Crystal	Symmetry	System	Functional	Computed E_g (direct) [eV]	experiment
Rb3Cl2I	P-6m2	-	HSE06@PBE	4.536	-
half-Heusler TaFeSb	F-43m	-1.5% uniaxial strain along [110]	GW (G0W0 from PBE)	0.984	-
BaAl2Te4	I422, tetragonal	-	GW (G0W0 from PBE)	2.661	-
Bi2Al4O9	Pbam	+1% biaxial strain in the (001) plane	LAK	3.352	-
Mg2ZnO3	P-3m1	+1.6% uniaxial strain along [0001]	GW (G0W0 from PBE)	5.168	-
Sn3As4	P-43m, cubic	-	PBE0	1.744	-
PbMgSeTe	R3m, rhombohedral	same cell size and shape as PbCdSeTe	r2SCAN	1.323	-
cubic HfO2	Fm-3m	-	GW (G0W0 from LDA)	5.639	HfO2 (monoclinic, P21/c): smallest direct gap 5.61 eV (powder, 300 K, diffuse reflectance)